Computed values

Formula & Symmetry & Case & Method & Remark & Result & measured \\
\hline
Na$_{2}$SrBe$_{2}$F$_{8}$ & No. 166 & +3.6% [11$\bar{2}$0]/[1$\bar{1}$00] shear strain & HSE06+BSE & - & lowest direct exciton binding energy 1.835 eV; optical gap (lowest bright exciton) 7.671 eV; refractive index at λ = 589 nm from the Bethe–Salpeter equation 1.451 & - \\
Pt6ZnSb & P4/mmm & +2.4% biaxial strain in the (001) plane, other dimensions held & r²SCAN & - & calculated E$_{gap}$ 0.00 eV & - \\
Y3GaO6 & Cmc21 & -1% biaxial strain in the (001) plane & mBJ & - & calculated E$_{gap}$ 6.08 eV & unstrained Y3GaO6 (Cmc21): band gap 5.49 eV (powder, UV-visible absorption) \\
FePt$_{3}$Pd$_{8}$ & No. 10 & - & EAM (force field) & - & lowest optical phonon frequency at Γ (imaginary shown as negative) 58.45 cm⁻¹ & - \\
Tl$_{6}$OSe$_{2}$ & No. 164 & - & MACE-MPA-0 (machine-learned potential) & - & V/N 32.2 A^3/atom & - \\
Au$_{2}$I$_{4}$BrCl & No. 6 & - & LDA & - & calculated direct gap E$_{g}$,dir 0.831 eV & - \\
Nb$_{2}$Ru$_{7}$ & No. 12 & - & r²SCAN & - & DOS near E$_{F}$ (about ±0.2 eV) 1.134 states/eV per atom & - \\
GdCu2 & Imma & -1.5% biaxial strain in the (001) plane & GGA-PBEsol & - & DOS near E$_{F}$ (about ±0.2 eV) 0.709 states/eV per atom; near-E$_{F}$ spin polarization -15.82 %; largest local spin magnetic moment μ$_{spin}$ 7.024 Bohr magnetons; total energy per atom referenced to zero strain 2.576 meV per atom; average in-plane stress (tensile positive) -1.487 GPa & - \\
Hf2CrMn & Fm-3m & -1% uniaxial strain along [111] & LDA & - & V/N 15.1 A^3/atom & - \\
HfMoTa$_{2}$Si$_{4}$ & No. 47 & - & rMS-RPBEl & doubtful: it includes the strain energy of another functional's geometry & formation energy from the elements -0.20 eV atom⁻¹ & - \\
AgCNTe & Pnnm & - & r²SCAN & - & formation energy from the elements 0.34 eV atom⁻¹ & - \\
ScTa$_{2}$Al$_{4}$ & No. 139 & in the unit cell of ScTa$_{2}$Ga$_{4}$ & MS-PBEl & - & DOS near E$_{F}$ (about ±0.2 eV) 0.372 states/eV per atom & - \\
ScCo$_{2}$ & No. 227 & - & MACE-MPA-0 (machine-learned potential) & - & formation energy from the elements -0.35 eV atom⁻¹ & formation enthalpy -97.49 kJ/mol (powder, direct synthesis calorimetry) \\
TiTaO$_{4}$ & No. 119 & - & GGA-PBEsol & - & DOS near E$_{F}$ (about ±0.2 eV) 0.659 states/eV per atom; near-E$_{F}$ spin polarization 78.04 %; largest local spin magnetic moment μ$_{spin}$ 0.557 Bohr magnetons & - \\
CrB-type ScSi & - & under 2 GPa & LDA & - & DOS near E$_{F}$ (about ±0.2 eV) 0.542 states/eV per atom; mean carrier speed at the Fermi energy 4.121 10⁵ m/s & - \\
Bi2FeScO6 & P4/mmm & on the lattice of Bi2FeAlO6 & AM05 & - & net magnetic moment μ 0.13 μB per atom & - \\
Co$_{2}$PtNi & No. 38 & under biaxial strain of -1.5% in the (100) plane & r²SCAN & - & largest local spin magnetic moment μ$_{spin}$ 2.034 Bohr magnetons & - \\
CrPt7 & Fm-3m & - & PET-OMat-S (machine-learned potential) & without LO-TO splitting & highest phonon wavenumber at q = 0 (without LO–TO splitting) 192 cm⁻¹ & - \\
MnAu$_{3}$Ga & No. 11 & - & r2SCAN+rVV10 & - & net magnetic moment μ 0.87 μB per atom & - \\
In2AlGa2P4As & Cm & +1.2% uniaxial strain along [100] & PET-OMat-S (machine-learned potential) & - & total energy per atom referenced to zero strain 1.157 meV per atom; uniaxial tensile stress (negative in compression) 1.298 GPa & - \\
2H-GaP & - & under 6 GPa & HSE06 & - & V/N 19.1 A^3/atom & GaP (F-43m) at ambient pressure: volume 20.24 Å³/atom (diffraction) \\
MnPd$_{2}$Al$_{4}$ & No. 166 & in the unit cell of MnNi$_{2}$Al$_{4}$ & GGA-PBEsol & - & mean nearest-neighbour (NN) spacing 2.435 Å; mean Pd-site bond distance (CN = 11) 2.562 Å & - \\
H$_{4}$MnBi$_{3}$NS$_{6}$ & No. 146 & - & r²SCAN & - & V/N 20.0 A^3/atom & - \\
Nb$_{4}$Zn$_{3}$ & No. 191 & in the unit cell of Nb$_{4}$Al$_{3}$ & GGA-PBEsol & - & calculated E$_{gap}$ 0.00 eV & - \\